Crystal  Space group  Case  Functional  Remark  Result  lab value
Cl6Cs3Tl  Fm-3m  -  PBEsol  -  mean atomic volume 37.9 Å^3/atom  -
chalcopyrite CdSiAs2  I-42d  +3% biaxial strain in the (001) plane  PET-OMat-S+D3(BJ) (machine-learned potential)  -  mean atomic volume 24.2 Å^3/atom  -
NbP4Ta3  Pm  -1.2% axial strain in the [100] direction  PBE  -  electronic density of states near the Fermi level (within about 0.2 eV) 0.372 states/eV per atom; elastic strain energy 1.101 meV/atom; uniaxial normal stress (compression negative) -1.846 GPa  -
GeI3Tl  R3m  -  PBEsol  without LO-TO splitting  maximum zone-center phonon frequency (no LO-TO splitting) 102 cm-1  -
H6LaNd  R-3m  -3% axial strain in the [11-20] direction  LDA  -  magnetic moment per atom 0.39 μB per atom  -
Ge2ZrTiO6  I4mm  -  PBEsol  without LO-TO splitting  maximum zone-center phonon frequency (no LO-TO splitting) 843 cm-1  -
zirconium titanate  P2/c  +1% biaxial strain parallel to (010)  r2SCAN  doubtful  orientationally averaged effective hole mass (harmonic average) 1.791 m₀  -
ZrTiSi4  P2/c  -  PBEsol  -  lattice constant a 4.873 Å; unit cell dimension b 8.721 Å; lattice constant c 4.873 Å; density 4.619 g/cm³; ⟨dNN⟩ 2.561 Å; conventional unit-cell parameter β 119.2 degrees  -
Al10CrW  P312  -  PBE  -  density 4.629 g/cm³; ⟨dNN⟩ 2.717 Å; lattice constant a 4.873 Å; lattice constant c 8.821 Å; average of the 12 shortest interatomic distances from the Cr site 2.755 Å  -
GeSiO4  I-4m2  -  r2SCAN  -  computed VBM–CBM gap 4.04 eV  -
NiAs-type IrSn  P63/mmc  -  PBEsol  doubtful  lattice constant c 5.595 Å  a = 3.99, c = 5.57 Å (NiAs type (B8))
cesium scandium double molybdate  P-3m1  -0.5% axial strain in the [1-100] direction  PBE  -  mean atomic volume 20.9 Å^3/atom  -
zinc-blende GaN  F-43m  at 1.5 GPa  GW (G₀W₀@LDA)  -  computed lowest direct band-gap energy E_dir 2.820 eV  GaN (F-43m) at ambient pressure: band gap 3.28 eV
AlInN2  P3m1  at p = 15 GPa  PBEsol  -  computed lowest direct band-gap energy E_dir 1.127 eV  Al0.5In0.5N (alloy, wurtzite, P63mc): optical gap 2.56 eV (film, sputtered on sapphire, degenerate n-type 10^20-10^21 cm-3, Burstein-Moss shifted)
Co3Ni3S3Sn4Te  Cm  -1.6% axial strain in the [010] direction  PBE  -  mean atomic volume 16.8 Å^3/atom  -
GeO4Ti  P2_1/c  -  LAK  doubtful: it includes the strain energy of another functional's geometry  formation enthalpy -2.63 eV atom⁻¹  -
GeHfO6Sr2  Fm-3m  -  LDA  -  orientationally averaged effective hole mass (harmonic average) 1.115 m₀  -
Hf2O9SnSr3  P4/mmm  at p = 2.5 GPa  r2SCAN  -  orientationally averaged effective hole mass (harmonic average) 1.313 m₀  -
N5Nb2Ti3  Immm  +2% biaxial strain parallel to (001)  r2SCAN  -  lattice constant a 3.082 Å; unit cell dimension b 4.400 Å; lattice constant c 15.14 Å; density 6.461 g/cm³; ⟨dNN⟩ 2.142 Å; shortest N–neighbor distance in the first coordination shell 2.126 Å  -
BaHf2O6Pb  P4/mmm  -  PBEsol  -  lattice constant a 4.139 Å; lattice constant c 8.274 Å; density 9.343 g/cm³; ⟨dNN⟩ 2.236 Å; shortest Pb–neighbor distance in the first coordination shell 2.922 Å; first-shell Pb bond distance (max.) 2.927 Å  -
As2GaIn  P3m1  -  revTPSS  -  formation enthalpy -0.20 eV atom⁻¹  -
Co2NiPtSi4  Pm  -  TPSS  -  electronic density of states near the Fermi level (within about 0.2 eV) 0.291 states/eV per atom  -
niobium diantimonide  C2/m  -  PBE  -  computed VBM–CBM gap 0.00 eV  -
AuInO  Cmme  -  PBE+D3  -  electronic density of states near the Fermi level (within about 0.4 eV) 0.140 states/eV per atom  -
F10Pb3Zr  Pmmm  -  PBE  -  mean atomic volume 14.6 Å^3/atom  F10Pb3Zr (Cmcm): volume 14.49 Å³/atom (diffraction)
2H-carborundum  P6_3mc  wurtzite starting geometry  GFN1-xTB (tight binding)  -  elastic tensor component C33 469.4 GPa; elastic tensor component C44 107.4 GPa; energy relative to the P63mc phase 19.63 meV/atom  -
nickel monosulfide  Cmc2_1  constrained to the MnS lattice  PBE  -  magnetic moment per atom 0.00 μB per atom  -
ZrRuPtSi2  I-4m2  -  PBE  -  mean atomic volume 15.8 Å^3/atom  -
B4Co2FeNi  Pm  -  LDA  doubtful  electronic density of states near the Fermi level (within about 0.2 eV) 0.236 states/eV per atom  -
N11Na3V6  P4bm  -  r2SCAN+D3(BJ)  -  effective mass of electrons 1.57 m₀  -
N2NbZr  P4/mmm  -  LDA  -  electronic density of states near the Fermi level (within about 0.2 eV) 0.435 states/eV per atom  -
ReVS2Se2  P3m1  -  PBEsol  -  electronic density of states near the Fermi level (within about 0.2 eV) 0.704 states/eV per atom  -